First-principles data

Formula & Space group & System & Functional & Remark & Result & measured \\
\hline
lanthanum vanadium trioxide & Pm$\bar{3}$m, cubic & - & HSE03 & doubtful & magnetic moment per atom 0.4 μB/atom & - \\
ZrSSe & P3m1, trigonal & - & PBE+D3(BJ) & - & V/N 23 A^3/atom & - \\
zinc-blende InSb & F-43m & - & r2SCAN+rVV10 & without LO-TO splitting & maximum zone-center phonon frequency (no LO-TO splitting) 178 cm-1 & highest zone-centre phonon 184.8 cm⁻¹ \\
Ba2Sr2V3O10 & Fmm2 & - & PBE+U & - & magnetic moment per atom 0.2 μB/atom & - \\
Si$_{3}$P$_{4}$ & P6$_{3}$/m, hexagonal & at a pressure of 2 GPa & HSE06+D3(BJ) & - & theoretical minimum direct band gap 0.614 eV & - \\
ZnO & P42/mnm & - & DFT (PBEsol) & - & theoretical E$_{g}$ 0.8 eV & ZnO (phase not stated): band gap 3.2 eV (near room temperature) \\
Ge$_{2}$As$_{2}$Te$_{5}$ & P$\bar{3}$m1, trigonal & uniaxially strained by +3% along [11$\bar{2}$0], zero transverse strain & PBE0@PBE & doubtful: the step to a band edge, which was taken from another method's bands, may not hold here & theoretical E$_{g}$ 1.0 eV & - \\
InGa2AlO6 & Cm & -1% uniaxial strain along [100] & DFT (PBE) & - & longest Al–neighbour distance in the first coordination sphere 2.095 Å; mean transverse strain ε$_{trans}$ 0.292 % & - \\